First-principles data

compound; symmetry; case; functional; result; observed
wurtzite CdS; P63mc; on the r2SCAN+rVV10 structure; r2SCAN+rVV10 with independent particles and G0W0's gap; high-frequency relative permittivity 5.05; electronic permittivity = 5.26
CeNi2Al3; P6/mmm; -; revPBE; Ce spin moment 0.00 μB; -
BiTeCl; P6₃mc; -; HSE06; volume 36 A^3/atom; -
Tl₂Cu₂SnS₄; Ibam; based on the r2SCAN crystal structure; DD-r2SCANH; calculated direct gap E_g^dir 1.51 eV; -
corundum-type Co₄Nb₂O₉; -; -; B3LYP; volume 11 A^3/atom; volume = 10.96 Å³/atom (diffraction)
rock-salt NaCl; -; -; HSE06; "highest Γ-point phonon frequency including LO-TO splitting 254 cm^-1; LO phonon frequency at Γ 254 cm^-1"; zone-centre LO phonon = 265 cm⁻¹ (derived from TO frequency and measured dielectric constants, Lyddane-Sachs-Teller relation)
Zn₃P₂S₈; P-4n2; -; r2SCANh; "length of lattice vector a 7.834 Å; cell parameter along the c axis 9.091 Å"; a = 7.823, c = 9.053 Å (diffraction)
B1 SmTe; -; 4f electrons treated as valence; revPBE; calculated bandgap 0.0 eV; band gap = 0.65 eV
CsCl-type ZrCo; -; -; HSE06+D3; length of lattice vector a 3.188 Å; a = 3.181 Å (diffraction)
chalcopyrite CuGaS2; I-42d; -; HSEsol; high-frequency relative permittivity 6.49; electronic permittivity = 6.15 (298 K)
OsTe₂; Pa-3; -; HSE06+D3; calculated direct gap E_g^dir 0.61 eV; -
Bi₆Cu₃S₁₀I; Pnma; based on the r2SCAN crystal structure; LC-ωPBE; calculated direct gap E_g^dir 5.60 eV; -
roquesite (CuInS₂); -; -; HSE06+D3; Debye temperature (Θ_D) 284 K; Debye temperature = 264 K (bulk)
Ti₂GaN MAX phase; -; -; PBE0; "length of lattice vector a 2.978 Å; cell parameter along the c axis 13.266 Å"; a = 3 Å
Fe3Al; Fm-3m; -; revPBE; "C33 161 GPa; C44 132 GPa; C66 132 GPa"; C44 = 138 GPa (sound velocities)
hübnerite (MnWO₄); -; lattice parameters and atomic positions from r2SCAN+U; HISS; calculated direct gap E_g^dir 4.19 eV; -